Benchmark for C4H13NO6P2Zn (P-1)

Volume: calculated: r2SCAN+rVV10 8.94 Å³/atom | lab: 9.31 Å³/atom (130 K, diffraction)